Calculated properties

Calculations on SnSi3O8 [No. 71] with GGA-PBEsol yield a calculated smallest direct gap of 3.522 eV.

Calculations on SnPbSTe [No. 25] (+3% biaxial strain in the (001) plane) with GGA-PBEsol (remark: doubtful: the gap is so narrow that the bands may be crossed or inverted) yield a calculated smallest direct gap of 0.052 eV.

Calculations on Cd2BeSe3 [P3m1] with r2SCANh yield a calculated smallest direct gap of 2.090 eV.

Calculations on In2AsSb [P-4m2] with mBJ yield a calculated smallest direct gap of 0.254 eV. In experiments on InAs0.50Sb0.50 (alloy, zinc blende, F-43m), the band gap is 0.11 eV (film, 5 K, magneto-infrared transmission).

Calculations on GeSi4C5 [No. 82] (on the lattice of SnSi4C5) with GGA-PBE yield a calculated smallest direct gap of 2.086 eV.

With PBE0@PBE, we obtain for CaS2 [No. 139] a calculated smallest direct gap of 3.251 eV.

With LDA+U, we obtain for NiCO3 [No. 167] a calculated smallest direct gap of 3.731 eV.

With HSEsol, we obtain for AlScN2 [No. 33] a calculated smallest direct gap of 4.397 eV.